First-principles data

With DFT (r2SCAN), we obtain for D022 MoAl3 a volume of 15 Å³ per atom. In experiments on MoAl3 (Cm), the volume is 15.11 Å³/atom (diffraction).
Calculations on SrCaSTe in R3m (+2% uniaxial strain along [0001]) with revTPSS yield a volume of 30 Å³ per atom.
With DFT-PBEsol, we obtain for TiC in P63/mmc (+2% biaxial strain in the (10-10) plane, other dimensions held) a mean distance to the nearest neighbour of 2.086 Å, a shortest distance from C to its first shell of neighbours of 2.086 Å and a longest distance from C to its first shell of neighbours of 2.168 Å.
Calculations on ZrGeSi2O8 in I-4, no. 82 with HSE06@PBE yield a theoretical band gap of 4.2 eV.